First-principles data

1. nickel orthosilicate spinel, temperature: 300: DFT-PBEsol (remark: without scattering by spins) lattice thermal conductivity along the most conductive direction at room temperature from the Boltzmann transport equation with PBEsol 22.00 W/(m·K), average lattice thermal conductivity of the isotopically pure crystal at room temperature (BTE, PBEsol) 22.47 W/(m·K), PBEsol lattice thermal conductivity κa at room temperature from the Peierls–Boltzmann equation 22.00 W/(m·K), κL along b at room temperature (BTE, PBEsol) 22.00 W/(m·K), lattice thermal conductivity κl parallel to c at room temperature from Boltzmann transport calculations with the PBEsol functional 22.00 W/(m·K)
2. rhombohedral Sc4N3 (space group R-3m): DFT-r2SCAN bulk elastic modulus 143 GPa
3. monoclinic lithium triniobate (LiNb3O8) (space group P21/c): DFT-HSE06 calculated smallest direct gap 4.69 eV, calculated electronic band gap Eg with SOC included 4.64 eV; vs measured: band gap 3.89 eV (powder, optical absorption edge), band gap 3.71 eV (powder, diffuse reflectance)
4. CePtGa (space group Pnma): r2SCAN+rVV10 heat of formation -1.08 eV per atom
5. Th2Ga4Al3 (space group Cmce): the Boltzmann equation for a metal (on r2SCAN's electron-phonon coupling, with PBEsol's spin-orbit correction) r2SCAN electron mean free path at room temperature, including any spin-orbit correction 6.1 nm, phonon-limited electrical resistivity at room temperature 33.10 μΩ-cm, r2SCAN resistivity of a square wire of width 8 nm at room temperature, including any spin-orbit correction 28.5 μΩ-cm, Drude relaxation time at room temperature (r2SCAN, with any spin-orbit correction) 10.6 fs, resistivity anisotropy ρ_max/ρ_min (r2SCAN, with any spin-orbit correction) 3.46, phonon-limited resistivity at room temperature along the most conductive direction (r2SCAN, with any spin-orbit correction) 19.66 μΩ-cm
6. orthorhombic In2IrLa (space group Cmcm): Meep, on r2SCAN wire grid polarizer contrast ratio at 193 nm 16.8 dB, optical transmission through the wire-grid polarizer (WGP) at 193 nm 28 %
7. cubic Sn2Sc6O (space group Fm-3m): DFT-r2SCAN middle principal plasma frequency normalised by the highest 1, planar-surface αs 51 %, T_vis (daylight, 10 nm thick film) 37 %, plasmonic quality factor −ε1/ε2 at 633 nm 0.00, power reflection coefficient at 633 nm 38 %, polarization-dependent reflectance difference (633 nm) 0 points
8. tetragonal ordered CdTe0.875S0.125 (space group P-42m), light: sun, lifetime: 1, gap: HSE06, bands: semilocal: HSE06, with r2SCAN's spin-orbit correction calculated band-gap energy (Eg) in the PV cell 1.27 eV
9. cupromolybdite (Mo2Cu3O9): r2SCAN+U calculated smallest direct gap 2.13 eV
10. orthorhombic CuGeAsTe (space group I212121): DFT-HSE06 calculated band gap 0.49 eV
11. triclinic SnSr4N4 (space group P-1): DFT-r2SCAN net spin moment 0.00 μB/atom
12. orthorhombic Ga6Co5 (space group Immm), gap: HSE06: PBEsol, with independent particles thickness for OD 3 at 193 nm 35 nm, thin-film refractive index (n) at λ = 193 nm 2.07, film k at 193 nm 2.94
13. tetragonal Cu2Ca5N4 (space group P4/ncc): Meep, on r2SCAN+rVV10 with the gap of HSE06 wire grid polarizer contrast ratio at 193 nm 22.9 dB, optical transmission through the wire-grid polarizer (WGP) at 193 nm 30 %
14. tetragonal Ta4N5 (space group I4/m): r2SCAN with the coupling to phonons r2SCAN Sommerfeld coefficient 8.44 mJ/(mol K²)
15. monoclinic SrMo2O12As2(102) (space group P21/c): r2SCAN+rVV10 E_surf 0.66 J m-2
16. Ag2AlBSe4 (space group I-4): Boltzmann equation in r2SCAN ratio of coherence conductivity κc to total lattice thermal conductivity κL at room temperature (BTE with the r2SCAN functional) 22.00 %, lattice thermal conductivity anisotropy ratio κ_max/κ_min at room temperature (BTE, r2SCAN) 1.32, κ_lat along the lowest-conductivity axis (T = 300 K, BTE, r²SCAN) 0.60 W/(m·K), mean ratio of phonon line width to phonon frequency at room temperature (DFT-BTE, r2SCAN) 4.70 %, directionally averaged lattice thermal conductivity κL at room temperature from the r2SCAN phonon BTE 0.73 W/(m·K)